{"formula": "K2NaI2Br", "sg": "#71", "xc": "vdW-DF-cx", "calculated smallest direct gap [eV]": 3.952}
{"formula": "BaLa2SnO6", "sg": "R3", "case": "+3% uniaxial strain along [0001]", "xc": "AM05", "calculated smallest direct gap [eV]": 3.426}
{"formula": "MgAl2Te4", "sg": "P-42m", "case": "on the lattice of MgGa2Te4", "xc": "HSE06", "calculated smallest direct gap [eV]": 2.340}
{"formula": "WMo3Se4Te4", "sg": "P3m1", "xc": "revPBE0+SOC", "calculated smallest direct gap [eV]": 1.144}
{"formula": "KBi2NbO6", "sg": "#12", "xc": "PBEsol", "calculated smallest direct gap [eV]": 3.096}
{"formula": "LT-ZrMo2O8", "xc": "LDA", "calculated smallest direct gap [eV]": 3.279}
{"formula": "AgSc2AsSe2", "sg": "#119", "case": "under uniaxial strain of +1% in the [100] direction", "xc": "DD-r2SCANH", "calculated smallest direct gap [eV]": 2.671}
{"formula": "LiAgHgSiSe3Te", "sg": "P1", "xc": "HISS+SOC", "calculated smallest direct gap [eV]": 1.790}
{"formula": "Li2TlInI4", "sg": "P2/m", "xc": "r2SCAN50", "calculated smallest direct gap [eV]": 5.253}
{"formula": "LaBiAl2O6", "sg": "#44", "xc": "r2SCAN", "calculated smallest direct gap [eV]": 4.042}
{"formula": "Ga4P3As", "sg": "#215", "xc": "PBEsol+D3", "calculated smallest direct gap [eV]": 1.198}
{"formula": "Zn2SnSiN4", "sg": "I-4", "case": "+2% biaxial strain in the (001) plane, other dimensions held", "xc": "TM", "calculated smallest direct gap [eV]": 1.427}
{"formula": "F", "sg": "#69", "case": "external pressure of 3 GPa", "xc": "HSE06+D3", "remark": "doubtful: two programs disagree under rVV10", "calculated smallest direct gap [eV]": 5.519}
{"formula": "Zr2N2O", "sg": "#139", "xc": "TASK", "calculated smallest direct gap [eV]": 2.814}
{"formula": "LaLuCu2O2Se2", "sg": "#99", "case": "(100) plane strained biaxially by -2%", "xc": "PBEsol+U", "calculated smallest direct gap [eV]": 1.190}
{"formula": "CsRbScInO4", "sg": "#10", "case": "using the CsRbTlInO4 cell parameters", "xc": "PBEsol", "calculated smallest direct gap [eV]": 2.327}
{"formula": "Rb2BiSbO4", "sg": "C2", "case": "-3% uniaxial strain along [100]", "xc": "HSE06", "calculated smallest direct gap [eV]": 3.054}
{"formula": "InAl2P2Sb", "sg": "Cm", "case": "-1.2% uniaxial strain along [100]", "xc": "HSE06", "calculated smallest direct gap [eV]": 1.736}
{"formula": "chalcopyrite CuGaS2", "sg": "I-42d", "case": "+1.5% biaxial strain in the (001) plane", "xc": "HSE06", "calculated smallest direct gap [eV]": 2.096, "energy relative to the unstrained cell [meV/atom]": 2.500, "mean in-plane stress, positive in tension [GPa]": 1.382, "measured": "unstrained CuGaS2 (I-42d): band gap 2.5 eV (10 K, free-exciton photoluminescence)"}
{"formula": "Sr4HfPbO8", "sg": "#10", "xc": "evGW0@PBEsol", "calculated smallest direct gap [eV]": 3.370}
{"formula": "SO2", "sg": "#1", "xc": "HSE06+D3", "calculated smallest direct gap [eV]": 4.995}
{"formula": "Rb4AuCl3", "sg": "#65", "case": "using the Rb4AuBr3 cell parameters", "xc": "TPSS", "calculated smallest direct gap [eV]": 3.667}
{"formula": "PbHg4S4Se", "sg": "#160", "case": "using the CdHg4S4Se cell parameters", "xc": "TPSSh", "calculated smallest direct gap [eV]": 0.778}
{"formula": "K2Li2SeTe", "sg": "#99", "case": "under uniaxial strain of -2.4% in the [110] direction", "xc": "HISS", "calculated smallest direct gap [eV]": 3.591, "energy relative to the unstrained cell [meV/atom]": 2.145, "uniaxial stress, positive in tension [GPa]": -1.073}
{"formula": "Al3AsSb2", "sg": "#119", "xc": "TASK", "calculated smallest direct gap [eV]": 2.001}
{"formula": "wurtzite ZnS", "case": "external pressure of 2 GPa", "xc": "LDA", "calculated smallest direct gap [eV]": 2.067, "measured": "ZnS (2H, P63mc) at ambient pressure: band gap 3.91 eV (2 K, gap at Gamma)"}
{"formula": "BeHgMgSe3", "sg": "Imm2", "xc": "r2SCAN-L", "calculated smallest direct gap [eV]": 1.320}
{"formula": "chalcopyrite AgAlS2", "sg": "I-42d", "case": "at 1.5 GPa", "xc": "r2SCANh", "calculated smallest direct gap [eV]": 3.256, "measured": "AgAlS2 (I-42d) at ambient pressure: band gap 3.13 eV (single crystal, room-temperature gap)"}
{"formula": "Al2PSb", "sg": "#160", "case": "+2.4% biaxial strain in (0001), no Poisson relaxation", "xc": "LDA", "calculated smallest direct gap [eV]": 0.338}
{"formula": "YCuSe2", "sg": "#62", "xc": "PBEsol", "calculated smallest direct gap [eV]": 1.189}
{"formula": "wurtzite ZnTe", "sg": "#186", "case": "shear strain of +3.38% between the [1-100] and [11-20] directions", "xc": "HSE06", "calculated smallest direct gap [eV]": 2.102, "energy relative to the unstrained cell [meV/atom]": 2.773, "shear stress [GPa]": 0.802, "measured": "ZnTe (P63mc): band gap 2.3 eV (nanostructure, micro-photoluminescence of single nanowires at room temperature)"}
{"formula": "InAl3PAs3", "sg": "#25", "case": "external pressure of 2 GPa", "xc": "HSE06", "calculated smallest direct gap [eV]": 2.016}